phonons at Γ and the response to a field (r2SCAN) gives rhombohedral ZrMgO$_{3}$ (R3c, no. 161) a static dielectric constant used in AMSET of 18.3 and an effective energy of the polar optical phonons of 82 meV. HSE06+D3 gives tetragonal TlNaTe (P4/nmm, no. 129) a net spin moment of 0.00 μ_B/atom. the RPA on the rivals' mixture (on r2SCAN's orbitals) predicts that hexagonal YbC$_{6}$ (P6$_{3}$/mmc, no. 194) has a ΔE$_{RPA}$ relative to the competing phase mixture of 16 meV atom⁻¹. r²SCAN predicts that a (130) slab of tetragonal Cr$_{4}$CaC$_{4}$ (I4/m, no. 87) has a surface energy of 1.65 J m-2. r2SCAN+U predicts that monoclinic Co$_{3}$Li$_{3}$Ge$_{6}$O$_{16}$ (P2$_{1}$, no. 4) (remark: the magnetic order is undecided) has a net spin moment of 0.00 μ_B/atom. r²SCAN gives tetragonal Co$_{5}$NbTi$_{4}$ (P4/mmm, no. 123) a bandwidth of hyperbolic dispersion of 0.00 eV, a chroma of 4, a CIELAB lightness of 75, a CIELAB red–green component of 2, a b* of -4 and a lowest of the three principal plasma energies of 2.90 eV. r2SCAN+rVV10 predicts that WC-type ZrTe has a light transmittance τ$_{v}$ of a layer of thickness 200 nm under daylight illumination of 0.00 %, a −ε$_{1}$/ε$_{2}$ at 555 nm of 0.00, a power reflection coefficient at 555 nm of 42 % and an absolute reflectance anisotropy between polarizations at 555 nm of 3 points. HSE06 gives orthorhombic Ti$_{3}$Y$_{2}$O$_{9}$ (Pna2$_{1}$, no. 33) a calculated min. direct gap of 3.95 eV. Boltzmann equation in r2SCAN gives monoclinic ordered CuAlTe$_{1.5}$S$_{0.5}$ (C2, no. 5) an off-diagonal fraction κ$_{OD}$/κ$_{L}$ at 300 K (BTE, r2SCAN) of 0.89 %, a r2SCAN Boltzmann-transport lattice thermal conductivity anisotropy (highest/lowest direction) at 300 K of 1.22, a minimum principal component of κ$_{ph}$(300 K) from the BTE at the r²SCAN level of 6.26 W m-1 K-1, a mean relative phonon linewidth at 300 K (BTE, r2SCAN) of 1.91 % and a r2SCAN BTE lattice thermal conductivity at 300 K, averaged over x, y and z of 6.95 W m-1 K-1. r²SCAN predicts that a (301) slab of tetragonal NiV$_{8}$ (I4/mmm, no. 139) (spin-restricted) has a surface energy of 2.77 J m-2. G0W0 with spin-orbit coupling gives alpha-AgGaO2 (R-3m) a calculated electronic band gap of 2.13 eV. Measurements on it find a band gap of 2.5 eV (3-layer polytype, powder, diffuse reflectance). r²SCAN predicts that orthorhombic GaTa$_{4}$C$_{2}$ (Cmcm, no. 63) has a bulk modulus B of 250 GPa.